Within HSEsol, the sodium gold sulfide Na3AuS2 (R-3c, rhombohedral) is found to have a cell volume per atom of 22.9 Å³/atom. As measured, it has a volume of 23.31 Å³/atom (diffraction).
Within HSE06 hybrid DFT, the strontium gold phosphide SrAuP (P63/mmc, hexagonal) is found to have a cell volume per atom of 23.1 Å³/atom.